Calculated properties

| Compound | Symmetry | Functional | Length of lattice vector a [Å] | c-axis length [Å] | lab value |
|---|---|---|---|---|---|
| tetragonal PbTiO3 | P4mm | r2SCAN+rVV10 | 3.876 | 4.209 | a = 3.903, c = 4.154 Å (tetragonal perovskite, 293 K) |
| Ga3 Rh1 | P42/mnm | B3LYP | 6.568 | 6.776 | a = 6.481, c = 6.527 Å (powder XRD) |
| tetragonal KBH4 | - | HSE06+D3 | 4.598 | 6.458 | a = 4.7, c = 6.598 Å (10 K, X-ray powder diffraction) |
| 9R-BaRuO3 | R-3m | revPBE | 5.845 | 22.037 | a = 5.755, c = 21.621 Å (diffraction) |